Q: What does r²SCAN give for TiSn₂ (Fddd, No. 70)?
A: The lattice constant a is 5.713 Å, the lattice parameter b is 9.759 Å, the unit-cell parameter c is 19.28 Å, the ρ is 7.050 g cm⁻³, the mean nearest-neighbor separation is 2.856 Å and the shortest interatomic distance is 2.830 Å.

Q: What does HSE06 give for the Hf₃ZrBi₂P₂(112̄0) surface (P3m1, No. 156) (7.6 Å slab)?
A: The WF is 4.0 eV.

Q: What does LDA give for SnGe₃Se₃Te (R3m, No. 160) (remark: doubtful: it includes the strain energy of another functional's geometry)?
A: The formation enthalpy is -0.2 eV/atom.

Q: What does PBEsol+DMFT give for a thin (001)-oriented layer of MoCo₂ (thickness ≈ 8 Å, indexed as {0001} in the underlying hexagonal cell)?
A: The calculated energy band gap is 0.0 eV.

Q: What does DD-PBE0 give for a nickel substitutional on magnesium (Ni_Mg) in CaIrO3-type MgGeO₃ (1/6 substitution)?
A: The calculated largest eigenvalue gap in the neighborhood of the Fermi level is 5.378 eV, the calculated E_gap (HOMO-LUMO) is 5.378 eV, the total spin moment ms of the cell is 2 Bohr magnetons and the maximum local spin moment is 1.718 Bohr magnetons.
Experimentally, undoped MgGeO3 (Pbca) has an optical gap of 5.68 eV (polycrystal, 295 K, diffuse reflectance).

Q: What does HSE06 give for Cs₂SCl₄Br₂ (I4/mmm, No. 139)?
A: The electron effective mass m* is 0.66 m₀.

Q: What does HSE12s give for Sr₃Rh₂Cu (R3̄c, No. 167)?
A: The N(E) within ~0.4 eV of EF is 0.383 states/eV per atom.

Task: estimate the HSE06 result for the GaAlAsSb(112̄0) surface (R3m, No. 160) (4.2 Å slab).
Answer: electron affinity (EA) 3.5 eV

Task: estimate the EV93 result for a 2D sheet of HfPt₄S₄Se₆ (Cm, No. 8) (number of layers: 1).
Answer: E_vac − E_VBM 5.0 eV

Task: estimate the r²SCAN result for a neutral vacancy on the palladium sublattice (V_Pd) in BaPd₂Al (R3̄m, No. 166) (52-atom supercell).
Answer: N(E) within ~0.4 eV of EF 0.453 states/eV per atom

Q: What does v2-sregTM give for a 2D sheet of AsP (P3m1, No. 156) (number of layers: 1) (remark: doubtful)?
A: The electron affinity (EA) is 4.2 eV.

Q: What does HSE06 give for a bismuth substitutional on arsenic (Bi_As) in Be₂SnSiAs₄ (I4̄, No. 82) (25% Bi substitution)?
A: The lattice constant a is 5.626 Å, the unit-cell parameter c is 11.26 Å, the mean dopant–neighbour distance over the 4 closest atoms is 2.606 Å and the relative change in volume per atom is 8.967 %.

Task: estimate the HSE06 result for HMnNiO3 (Cmc21).
Answer: lattice constant a 2.856 Å, lattice parameter b 14.59 Å and unit-cell parameter c 5.285 Å

Task: estimate the HSE06 result for neutral zirconium on the hafnium site (Zr_Hf) in HfZr₃CN₃ (P4mm, No. 99) (32-atom supercell).
Answer: N(E) within ~0.4 eV of EF 0.247 states/eV per atom

Task: estimate the r²SCAN result for a neutral vacancy on the tin sublattice (V_Sn) in SnSi₆ (C2/m, No. 12) (Sn-rich case, periodic cell with 42 atoms) (remark: doubtful).
Answer: ΔEf 2.4 eV

Q: What does r²SCAN give for the (110) surface of La4PdAg3 (P4/mmm) (10.6 Å film)?
A: The WF is 2.8 eV.

Task: estimate the HISS result for the MgNbCo₂(110) surface (Fm3̄m, No. 225) (10.6 Å slab) (remark: doubtful: it includes the strain energy of another functional's geometry).
Answer: surface energy 1.8 J/m2

Q: What does r2SCAN+rVV10 give for the Sc₂WBiO₈(010) surface (Cmmm, No. 65) (6.9 Å slab)?
A: The surface energy is 0.7 J/m2.

Q: What does r²SCAN give for a neutral vacancy on the aluminum sublattice (V_Al) (6-fold site) in Al₂S₃ (C2/m, No. 12) (60-atom supercell)?
A: The total spin moment ms of the cell is 2.996 Bohr magnetons and the maximum local spin moment is 0.331 Bohr magnetons.

Q: What does r²SCAN give for a palladium substitutional on molybdenum (Pd_Mo) (6-fold site) in Mo₃B₂ (P4/mbm, No. 127) (1/18 substitution)?
A: The lattice constant a is 6.020 Å, the unit-cell parameter c is 3.145 Å, the mean dopant–neighbour distance over the 6 closest atoms is 2.383 Å and the relative change in volume per atom is 0.308 %.

Task: estimate the optB88-vdW result for a neutral vacancy on the gallium sublattice (V_Ga) (9-fold site) in YPd₆Ga₄ (P6̄m2, No. 187) (33-atom supercell).
Answer: N(E) within ~0.4 eV of EF 0.402 states/eV per atom

Q: What does r2SCAN+D3(BJ) give for Cu substituting for Sn (site 2 of 5) in Sn7ZnO8 (Amm2) (1 in 14)?
A: The lattice constant a is 3.809 Å, the lattice parameter b is 7.547 Å, the unit-cell parameter c is 19.13 Å, the mean dopant–neighbour distance over the 4 closest atoms is 1.939 Å and the relative change in volume per atom is 0.133 %.

Q: What does PBEsol give for Ni₆SbTe₂ (I4mm, No. 107)?
A: The formation enthalpy is -0.2 eV/atom.

Task: estimate the r²SCAN result for Sc₄Ni₈Pt₈ZnAu₃ (Fmm2, No. 42).
Answer: ρ 13.36 g cm⁻³, mean nearest-neighbor separation 2.571 Å, lattice constant a 9.667 Å, lattice parameter b 10.58 Å, unit-cell parameter c 13.94 Å and mean nearest-neighbour (NN) distance of gold for a coordination number of 16 2.979 Å

Task: estimate the PBEsol result for a copper substitutional on silver (Cu_Ag) in AuAg₂Sn (P4/mmm, No. 123) (1/16 substitution).
Answer: substitutional energy 0.3 eV

Task: estimate the r2SCAN+D3(BJ)+SOC result for Sc₃O (R3̄c, No. 167).
Answer: N(E) within ~0.4 eV of EF 1.009 states/eV per atom

Q: What does BLYP give for the MnRh₂Al₃(110) surface (P4/mmm, No. 123) (8.3 Å slab) (remark: doubtful: it includes the strain energy of another functional's geometry)?
A: The surface energy is 1.2 J/m2.

Q: What does PBEsol give for a neutral Ca vacancy (12-fold site) in Ca2La2Ru (P4/mmm) (30-atom cell)?
A: The N(E) within ~0.4 eV of EF is 0.988 states/eV per atom.

Q: What does OFR2 give for TaTiCo4Al10 (C2/m) (remark: doubtful: it includes the strain energy of another functional's geometry)?
A: The energy of mixing ΔE_mix (reference states: TiCo₂Al₅ and TaCo₂Al₅, both in space group P2/m) is -0.113 meV atom⁻¹.

Task: estimate the HSE12s result for the PtCoGe(112̄0) surface (P3m1, No. 156) (6.1 Å slab).
Answer: N(E) within ~0.2 eV of EF 0.340 states/eV per atom, spin polarization P close to the Fermi level -3.58 % and maximum local spin moment 2.404 Bohr magnetons

Task: estimate the PBEsol result for CuSn₂Sb₃ (Cc, No. 9).
Answer: N(E) within ~0.4 eV of EF 0.177 states/eV per atom

Task: estimate the HSE06+D3(BJ) result for neutral sulfur on the molybdenum site (S_Mo) (site 2 of 2) in VMo₂NbS₈ (Cm, No. 8) (24-atom supercell, referenced to the pure elements) (remark: doubtful: it includes the strain energy of another functional's geometry).
Answer: ΔEf 4.9 eV